| formula | symmetry | system | experiment | functional | result |
|---|---|---|---|---|---|
| chalcostibite CuSbS2 | - | - | volume 20.69 Å³/atom (diffraction) | PET-MAD-S 1.6 (machine-learned potential) | volume per atom 20.9 Å3/atom |
| rutile (TiO2) | - | (001) surface plane, 5.9 Å thick film | TiO2 (rutile, P42/mnm): mean surface energy 2.2 J/m² (surface enthalpy) | PET-MAD-S 1.6 (machine-learned potential) | surface energy 1.27 J m-2 |
| CoIr2(001) surface | C2/c | 8.6 Å thick film | - | DFT-PBEsol | work function φ 5.51 eV |
| In2AlPAs2(010) surface | Cm | 6.3 Å thick film | - | DFT-PBE | ionization energy 5.20 eV |